Simulation summary

| Compound | Space group | Functional | Result | experiment |
|---|---|---|---|---|
| SrRuAgP | P4/nmm | MACE-MPA-0 (machine-learned potential) | elastic constant C44 7.11 GPa; Poisson's ratio (Hill average) 0.335 | - |
| SrCa$_{8}$Mg$_{4}$ | I4/mmm | PET-OMAD-S (machine-learned potential) | elastic constant C44 9.54 GPa; Poisson's ratio (Hill average) 0.266 | - |
| MgRuIrGe | F-43m | PBEsol | elastic constant C44 92.63 GPa; Poisson's ratio (Hill average) 0.301; longitudinal speed of sound in a polycrystal 5.369 km/s; transverse speed of sound in a polycrystal 2.864 km/s; elastic Debye temperature 397.2 K | - |
| GaAl$_{3}$P$_{3}$Bi | R3m | PET-OMAD-S (machine-learned potential) | elastic constant C44 29.75 GPa; Poisson's ratio (Hill average) 0.288; longitudinal speed of sound in a polycrystal 5.175 km/s; transverse speed of sound in a polycrystal 2.822 km/s; elastic Debye temperature 330.6 K | - |
| Sc$_{3}$Ru$_{2}$Pt | P4/mmm | MACE-MPA-0 (machine-learned potential) | elastic constant C44 55.17 GPa; Poisson's ratio (Hill average) 0.303; longitudinal speed of sound in a polycrystal 5.207 km/s; transverse speed of sound in a polycrystal 2.765 km/s; elastic Debye temperature 358.8 K | - |
| In4GaAs5 | R3m | PBEsol | elastic constant C44 24.89 GPa; Poisson's ratio (Hill average) 0.291; Vickers hardness (empirical estimate) 4.212 GPa; longitudinal speed of sound in a polycrystal 4.136 km/s; transverse speed of sound in a polycrystal 2.246 km/s; elastic Debye temperature 248.3 K | - |
| hexagonal La$_{2}$O$_{3}$ | - | HSE06 | elastic constant C44 62.76 GPa; Poisson's ratio (Hill average) 0.348; longitudinal speed of sound in a polycrystal 5.186 km/s; transverse speed of sound in a polycrystal 2.503 km/s; elastic Debye temperature 330.1 K | Debye temperature 433 K |
| rhombohedral Sb | R-3m | PET-OMat-S (machine-learned potential) | elastic constant C44 23.46 GPa; Poisson's ratio (Hill average) 0.283; longitudinal speed of sound in a polycrystal 3.205 km/s; transverse speed of sound in a polycrystal 1.764 km/s; elastic Debye temperature 184.2 K | C44 39.6 GPa (trigonal, single crystal, 298 K), Poisson's ratio 0.251, longitudinal speed of sound 3140 m/s (α-As type), transverse speed of sound 1800 m/s (295 K), Debye temperature 201 K (rhombohedral, mean characteristic temperature) |
| Zn$_{2}$InAl$_{2}$ | I4/mmm | PET-OMat-S (machine-learned potential) | elastic constant C44 14.59 GPa; Poisson's ratio (Hill average) 0.369; longitudinal speed of sound in a polycrystal 3.841 km/s; transverse speed of sound in a polycrystal 1.748 km/s; elastic Debye temperature 219.2 K | - |
| chalcopyrite AgGaSe$_{2}$ | - | PBEsol | elastic constant C44 23.40 GPa; Poisson's ratio (Hill average) 0.361; longitudinal speed of sound in a polycrystal 3.855 km/s; transverse speed of sound in a polycrystal 1.800 km/s; elastic Debye temperature 208.2 K | C44 21.2 GPa (inelastic neutron scattering), Debye temperature 156 K (chalcopyrite) |
| La$_{4}$AgZn$_{2}$Al | R-3m | PET-MAD-S 1.6 (machine-learned potential) | elastic constant C44 12.22 GPa; Poisson's ratio (Hill average) 0.368; longitudinal speed of sound in a polycrystal 3.247 km/s; transverse speed of sound in a polycrystal 1.485 km/s; elastic Debye temperature 166.0 K | - |
| PtSbSe | P3m1 | PET-OMat-S (machine-learned potential) | elastic constant C44 14.27 GPa; Poisson's ratio (Hill average) 0.388; longitudinal speed of sound in a polycrystal 3.141 km/s; transverse speed of sound in a polycrystal 1.343 km/s; elastic Debye temperature 160.5 K | - |
| MnCoNi$_{2}$ | I4/mmm | PET-OMat-S (machine-learned potential) | elastic constant C44 118.3 GPa; Poisson's ratio (Hill average) 0.277 | - |
| BaAu2SnSb | I-4m2 | PET-OMAD-S (machine-learned potential) | elastic constant C44 24.48 GPa; Poisson's ratio (Hill average) 0.358; longitudinal speed of sound in a polycrystal 3.103 km/s; transverse speed of sound in a polycrystal 1.458 km/s; elastic Debye temperature 165.1 K | - |
| LaScO$_{3}$ | P-6m2 | MACE-MPA-0 (machine-learned potential) | elastic constant C44 23.21 GPa; Poisson's ratio (Hill average) 0.349; longitudinal speed of sound in a polycrystal 6.284 km/s; transverse speed of sound in a polycrystal 3.025 km/s; elastic Debye temperature 380.4 K | - |
| HfZr$_{2}$Ru$_{3}$ | P-3m1 | PET-MAD-S 1.6 (machine-learned potential) | elastic constant C44 84.01 GPa; Poisson's ratio (Hill average) 0.288; longitudinal speed of sound in a polycrystal 4.512 km/s; transverse speed of sound in a polycrystal 2.464 km/s; elastic Debye temperature 316.0 K | - |